At the HISS level, Heusler Co2MnGa in Fm-3m shows a net magnetic moment μ of 1.94 μB/atom. Experiment gives it a net moment of 1.02 μB/atom (at 5 K, by SQUID magnetometry, on a single crystal).
At the LDA level, strontium copper chloride (SrCuCl4) in I4/mcm (remark: not the ground state) shows a net magnetic moment μ of 0.00 μB/atom.
According to PBEsol+SOC, the Ta-Fe-Co-Ni compound Ta2FeCoNi4 in Cmmm has a net magnetic moment μ of 0.29 μB/atom.
According to N12-SX, Cs2MoOBr5 in I4mm (biaxial ε∥ = -3%, (001) plane) has a net magnetic moment μ of 0.11 μB/atom.
According to PBEsol, the Nb-Ti-Mn compound NbTiMn4 in F-43m (in the unit cell of HfTiMn4) has a net magnetic moment μ of 0.40 μB/atom.
According to r2SCAN+rVV10, Hg2MnZnS2Se2 in P1 (biaxial ε∥ = +3%, (001) plane) has a net magnetic moment μ of 0.00 μB/atom.
According to r2SCAN+rVV10, L12 Ni3Fe has a net magnetic moment μ of 1.32 μB/atom. Experiment gives Ni3Fe (Pm-3m) a saturation moment per atom of 1.2 μB (Cu3Au type, ordered, approximate).
According to optB86b-vdW, the Zr-Ti-Cu-In compound Zr2TiCu2In3 in Amm2 has a net magnetic moment μ of 0.05 μB/atom.
According to LDA+SOC, the Ti-Ag compound TiAg in Pmma (biaxial ε∥ = -2.4%, (010) plane) has a net magnetic moment μ of 0.37 μB/atom.
According to r2SCAN, L12 CrNi3 (uniaxially strained by -2% along [001]) has a net magnetic moment μ of 0.55 μB/atom.
At the PBEsol+SOC level, Fe2Co in Fd-3m (on the lattice of Fe2Pd) shows a net magnetic moment μ of 1.98 μB/atom.
According to r2SCAN+SOC, Gd2AsO2 in I4/mmm has a net magnetic moment μ of 2.79 μB/atom.
At the SCAN+rVV10 level, B2 ZnMn shows a net magnetic moment μ of 1.89 μB/atom.
According to r2SCAN, the Mn-Fe-Al compound MnFe3Al6 in Amm2 (remark: doubtful) has a net magnetic moment μ of 0.44 μB/atom.
At the optPBE-vdW level, PtNO2F6 in Cmmm shows a net magnetic moment μ of 0.10 μB/atom.
According to vdW-DF-C09, the Mn-Au compound MnAu4 in C2/m (remark: not the ground state) has a net magnetic moment μ of 0.00 μB/atom. As measured, MnAu4 (Ni4Mo type, I4/m) has a saturation moment per atom of 0.83 μB (0 K, ordered state).